Simulation summary

When tetragonal Fe2PtPd in #123 is calculated with HISS, the calculated band gap is 0.0 eV. We ran DFT (LDA) on a monoclinic In3AlN3P(010) slab in #8 (10.7 Å slab) and found that its calculated band gap is 0.4 eV. We ran optB88-vdW on hexagonal FeNiGe in #194 (remark: not the ground state) and found that its calculated band gap is 0.0 eV. When orthorhombic ErCoSi2 in #63 is calculated with vdW-DF2, the calculated band gap is 0.0 eV. We ran vdW-DF3-opt2 on an orthorhombic ordered Mg0.5Zn0.5Te(010) slab in #33 (8.9 Å slab) and found that its calculated band gap is 2.2 eV. We ran DFT-PBEsol on monoclinic Pd3Ni7 in #12 and found that its calculated band gap is 0.0 eV. When orthorhombic GeTe in #62 is calculated with DFT-HSE06, the calculated band gap is 0.5 eV. Experimentally, GeTe (amorphous) has an optical gap of 0.5 eV (300 K, photon energy where absorption coefficient is 100 cm-1, optical absorption). We ran HSE12s on a (001) surface slab of Fe2Pd8Au (about 12 Å thick, orientation given in the ordered crystal's axes, with nickel in place of the outermost palladium) and found that its calculated band gap is 0.0 eV. When BaMgAg2In in I-4m2 is calculated with r²SCAN+SOC, the calculated band gap is 0.0 eV. We ran DFT-PBEsol on a rhombohedral ZnInPS(11-20) slab in #160 (16.0 Å slab) and found that its calculated band gap is 1.3 eV. When a (11-20) surface slab of GdCuO2 (about 7 Å thick, orientation given in the ordered crystal's axes, with lanthanum in place of the outermost gadolinium) is calculated with DFT-HSE06, the calculated band gap is 3.1 eV. When a monoclinic BaSI(010) slab in #12 (9.5 Å slab) is calculated with DFT-PBEsol, the calculated band gap is 1.4 eV. When rhombohedral LiCr2IO6 in #146 is calculated with sX-LDA, the calculated band gap is 3.1 eV. When orthorhombic Nb2AlCo5 in #21 is calculated with PBEsol+DMFT, the calculated band gap is 0.0 eV. We ran DFT-r2SCAN on a monoclinic NbP2(110) slab in #12 (9.0 Å slab) and found that its calculated band gap is 0.0 eV. When a (100) surface slab of K2MgGeSe4 (thickness t ≈ 12 Å (ordered-cell indices)) is calculated with DFT-PBEsol, the calculated band gap is 2.0 eV. We ran HSE12 on a (10-10) surface slab of Mg3Y2Au4 (about 8 Å thick, orientation given in the ordered crystal's axes, with copper in place of the outermost gold) and found that its calculated band gap is 0.0 eV. When the (10-10) surface of C14 Mg2Lu in P63/mmc (10.2 Å film) is calculated with DFT-r2SCAN, the calculated band gap is 0.0 eV. When a hexagonal Ca2Pd3Sb(10-10) slab in #194 (14.5 Å slab) is calculated with DFT-r2SCAN, the calculated band gap is 0.0 eV. When an orthorhombic Ca2MgSe3(100) slab in #71 (6.1 Å slab) is calculated with HISS, the calculated band gap is 1.5 eV. We ran HSE12s on the (11-20) surface of MgSc4PdCu2 in R-3m (7.0 Å film) and found that its calculated band gap is 0.0 eV. We ran HISS on a hexagonal Au2Ga2Sn(0001) slab in #194 (12.8 Å slab) and found that its calculated band gap is 0.0 eV. We ran DFT-HSE06 on a monoclinic Ag2Cu2TeO6(010) slab in #12 (4.4 Å slab) (remark: not the ground state) and found that its calculated band gap is 1.7 eV. When a 2D form of monoclinic ordered HfS1.6Se0.4 in #12 (2 monolayers) is calculated with HSE06+D3(BJ), the calculated band gap is 1.8 eV. As measured, bulk HfS1.6Se0.4 (alloy, P-3m1) has a band gap of 1.73 eV (300 K, optical absorption edge).